In experiments on unstrained Fe3Al (Fm-3m), the ordered moment is 2.2 μB (for Fe, Fe_I site with eight Fe neighbours, ordered compound).
Task: estimate the HSEsol result for D03-ordered triiron aluminide (+1.5% axial strain along [110] at fixed cross-section).
Answer: density of states within about 0.2 eV of the Fermi level 0.392 states/eV per atom, spin polarisation near the Fermi level -39.48 % and largest spin moment on one atom 2.906 μB

Task: estimate the PET-MAD-S 1.6 (machine-learned potential) result for Mg5Lu (P4/mmm).
Answer: bulk modulus 40 GPa

Task: estimate the DFT-PBEsol result for cubic TiMn4Al (F-43m, No. 216).
Answer: refractive index at 589 nm 3.147 and refractive index at 193 nm 1.057

Q: What does DFT-r2SCAN give for orthorhombic AuTaS3 (Cmcm, No. 63) (under 4 GPa pressure)?
A: The lattice constant a is 3.346 Å, the lattice constant b is 14.10 Å, the lattice constant c is 7.596 Å, the density is 8.790 g/cm³, the mean distance to the nearest neighbour is 2.437 Å and the shortest distance from S to its first shell of neighbours is 2.341 Å.

Q: What does DFT-r2SCAN give for rhombohedral SrFeBi2O6 (R3, No. 146) (uniaxial [0001] strain of +1%)?
A: The largest spin moment on one atom is 4.039 μB, the energy relative to the unstrained cell is 0.308 meV/atom and the uniaxial stress, positive in tension is 0.843 GPa.

As measured, ZnCN2 (I-42d) has a volume of 13.16 Å³/atom (293 K, diffraction).
Q: What does DFT (LDA) give for hexagonal zinc cyanamide (ZnCN2) (P63/mmc, No. 194)?
A: The volume is 10 Å³/atom.

Q: What does DFT-PBEsol give for Y2SO6 (I-42m)?
A: The hole mass (harmonic mean over directions) is 2.473 m_e.

Q: What does DFT (LDA) give for tetragonal Mn8Sn (I4/mmm, No. 139) (uniaxial [001] strain of +1%)?
A: The density of states within about 0.2 eV of the Fermi level is 1.192 states/eV per atom.

Q: What does DFT-PBEsol give for trigonal Mn2FeCoNi2 (P3m1, No. 156)?
A: The density of states within about 0.2 eV of the Fermi level is 1.454 states/eV per atom, the spin polarisation near the Fermi level is -23.46 % and the largest spin moment on one atom is 3.096 μB.

Task: estimate the DFT-PBEsol result for rhombohedral B2AsBi (R3m, No. 160).
Answer: bulk modulus 103 GPa

Q: What does DFT-PBEsol give for palmierite-type strontium orthovanadate (ε_biax = +1% in the (10-10) plane) (remark: doubtful)?
A: The hole mass (harmonic mean over directions) is 2.024 m_e.

Task: estimate the DFT (LDA) result for tetragonal Cs2InCl5 (P4/mmm, No. 123) (uniaxial [100] strain of -0.5%).
Answer: theoretical smallest direct gap 2.967 eV

In the lab, unstrained BaSi2 (Pnma) shows a band gap of 1.3 eV.
Q: What does B1WC give for orthorhombic barium disilicide (ε_biax = +1.5% in the (010) plane)?
A: The theoretical band gap is 1.6 eV.

Task: estimate the DFT-HSE06 result for tetragonal YRu4Si6 (I-42m, No. 121) (uniaxial [110] strain of -4.5%).
Answer: theoretical band gap 0.0 eV

Task: estimate the WC result for WCo2Zn (P4/mmm).
Answer: elastic Debye temperature 436.2 K

In experiments on unstrained Zn2SiO4 (willemite, R-3), the band gap is 5.4 eV.
Q: What does GLLB-SC give for Zn2SiO4-V (Imma) (+3% biaxial strain in the (001) plane)?
A: The theoretical band gap is 4.3 eV.

Task: estimate the DFT-PBEsol result for TiWNiAl5 (P2).
Answer: density of states within about 0.2 eV of the Fermi level 0.600 states/eV per atom

Experiment gives unstrained Nb3Si (Pm-3m) a volume of 18.79 Å³/atom (diffraction).
Task: estimate the PET-OMat-S (machine-learned potential) result for A15 Nb3Si (uniaxial [001] strain of +2.4%).
Answer: volume 17 Å³/atom

Q: What does MS0 give for tetragonal LaRuPb (P4/nmm, No. 129) (using the LaRuGe cell parameters)?
A: The density of states within about 0.2 eV of the Fermi level is 0.894 states/eV per atom.

Q: What does r²SCAN-L give for ZrMnPt2 (Pmmm) (remark: not the ground state)?
A: The density of states within about 0.4 eV of the Fermi level is 0.746 states/eV per atom and the largest spin moment on one atom is 2.856 μB.

Q: What does DFT-HSE06 give for MgPb3S4 (C2/m) (+1% biaxial strain in the (001) plane)?
A: The theoretical smallest direct gap is 1.874 eV, the hole mass (harmonic mean over directions) is 0.241 m_e, the energy relative to the unstrained cell is 1.425 meV/atom and the mean in-plane stress, positive in tension is 0.976 GPa.

Q: What does PBEsol+SOC give for Pb2MnO3 (P-3m1)?
A: The net magnetic moment is 0.7 μB/atom.

Q: What does HSEsol give for cubic Li9NSe3 (Pm-3m, No. 221) (using the Li9NS3 cell parameters)?
A: The theoretical smallest direct gap is 3.082 eV and the median energy of the optical transitions is 7.544 eV.

Q: What does DFT-PBEsol give for monoclinic Mg2AgAu3Cd10 (Cm, No. 8)?
A: The volume is 20 Å³/atom.